According to PBEsol, Cd2MgS3 (space group Imm2, orthorhombic) has a static permittivity of 8.5.

According to PBEsol, Ba2OS (space group R-3m, rhombohedral) (+2% biaxial strain in the (0001) plane, other dimensions held) has a static permittivity of 73.3.

Experiment gives unstrained ZrSiO4 (phase not stated) a static permittivity of 12 (293 K). At the PBE level, ZrSiO4 (space group Cmmm) (on the lattice of TiSiO4) (remark: doubtful) shows a static permittivity of 21.2.

At the PBE+D3(BJ) level, WS2 (tungsten(IV) sulfide) (space group P63/mmc, hexagonal) (-0.8% biaxial strain in the (0001) plane) shows a static permittivity of 11.6.

According to r²SCAN, Al3As2P (space group Imm2, orthorhombic) has a static permittivity of 10.0.

According to r²SCAN, RbBiF6 (rubidium hexafluorobismuthate) (space group R-3, rhombohedral) has a static permittivity of 5.4.

As measured, unstrained HfSiO4 (amorphous) has a static permittivity of 11. At the PBEsol level, HfSiO4 (hafnium(IV) silicate) (space group F-43m, cubic) (-1.2% uniaxial strain along [111]) shows a static permittivity of 3.8.

At the PBEsol level, aphthitalite (K3NaO8S2) (at 7.5 GPa) shows a static permittivity of 5.7.

According to PBEsol, alpha-sodium cobalt oxide (-1.5% uniaxial strain along [0001]) (remark: doubtful) has a static permittivity of 10.9.

In experiments on Y2O3 (Ia-3), the static permittivity is 15 (gate dielectric). At the PBEsol level, A-type Y2O3 (space group P-3m1) (+1% biaxial strain in the (11-20) plane) shows a static permittivity of 20.2.

As measured, Sr2TiO4 (I4/mmm) has a static permittivity of 39.41 (tetragonal Ruddlesden-Popper n=1, ceramic, Hakki-Coleman dielectric resonator). At the PBEsol level, Ruddlesden-Popper Sr2TiO4 (space group I4/mmm) shows a static permittivity of 59.3.

According to PBE, C2PbSi (space group P3m1, trigonal) (remark: doubtful) has a static permittivity of 15.5.

According to PBE, BC2N (space group Pmm2, orthorhombic) (+3% uniaxial strain along [010]) has a static permittivity of 7.6.

According to r²SCAN, Al2AsP (space group P3m1, trigonal) has a static permittivity of 9.9.

According to PBE, C2SiTi (space group P3m1, trigonal) has a static permittivity of 19.5.

At the PBE level, AlCu2InO4 (space group C2/m, monoclinic) (remark: doubtful) shows a static permittivity of 9.5.